ScNi4Zn (space group F-43m) by DFT (PBEsol) → bulk modulus 172 GPa
Lu3Y2GaN6 (space group P-6m2), on the lattice of Sc3Y2GaN6 by DFT (PBEsol) → theoretical VBM–CBM gap 0.8 eV
orthorhombic BaS₂Se₂Y₂ (space group Cccm) by DFT (PBEsol) → theoretical VBM–CBM gap 1.9 eV
cubic LuPd (space group Pm3̄m), in the ScPd lattice by DFT (PBEsol) → nearest-neighbor distance averaged over all atoms 2.829 Å, mean distance d_avg of the 8 nearest atoms from the Lu site 2.829 Å
tetragonal beryllium chloride (BeCl₂) (space group I4̄2d) by HSE06+BSE → exciton binding energy (lowest direct state) 0.960 eV, E_opt (first bright exciton) 7.186 eV, refractive index at λ = 589 nm from the Bethe–Salpeter equation 1.824; vs experimental value: BeCl2 (phase not stated): refractive index = 1.719 (293 K)
monoclinic Cd₄Hg₂S₃Se₃ (space group Cm) by HSE06 hybrid DFT → theoretical VBM–CBM gap 1.2 eV
orthorhombic AuSr₂ (space group Pnnm) by HSE06 hybrid DFT → volume 43 Å3/atom
tetragonal RuSiTi (space group I4mm) by DFT (PBEsol) → theoretical VBM–CBM gap 0.0 eV
orthorhombic B₆NP₅ (space group Pmm2) by r2SCAN+D3(BJ)-ATM → hole effective mass m_h* harmonically averaged over directions 0.277 m0
rhombohedral Ge₃Si₆Sn (space group R3m), (0001)-plane biaxial strain: +2.4%, cell clamped out of plane by r2SCAN meta-GGA → nearest-neighbor distance averaged over all atoms 2.419 Å, minimum distance from Si to its nearest neighbors 2.361 Å, longest Si bond length in the first coordination shell 2.542 Å
L12 Fe₃Pt, +1.2% biaxial strain parallel to (110) by DFT-LDA → electronic density of states near the Fermi level (within about 0.2 eV) 1.318 states/eV per atom, Fermi-surface average of v_F 2.795 10⁵ m/s, electron spin polarization in an energy window around E_F -37.94 %, maximum local spin moment 2.574 μB; vs experimental value: unstrained Fe3Pt (Pm-3m): ordered moment = 2.7 μB (for Fe)
scheelite lanthanum niobate by GW (G₀W₀@HSE06) → theoretical VBM–CBM gap 6.5 eV; vs experimental value: LaNbO4 (C2/c): optical gap = 4.35 eV (from a fit that allows for excitons, at an unstated temperature, by diffuse reflectance, on a powder)
trigonal C₂Sb₂Ti₃V (space group P3m1) by PET-OMAD-S (machine-learned potential) → volume 14 Å3/atom
monoclinic MgPb₂S₄Sn (space group P2/m), -1.2% [100] uniaxial strain by r2SCAN meta-GGA → lowest zone-center optical phonon frequency (negative if imaginary) 31.31 cm^-1
monoclinic AuBa₈Cu₃ (space group C2/m) by HSEsol+SOC → theoretical VBM–CBM gap 0.0 eV
orthorhombic BeSiN2 (space group Pna21), +0.8% biaxial strain in the (001) plane by r2SCAN meta-GGA → lowest zone-center optical phonon frequency (negative if imaginary) 304.3 cm^-1, mean high-frequency relative permittivity 4.279, directionally averaged long-wavelength refractive index 2.068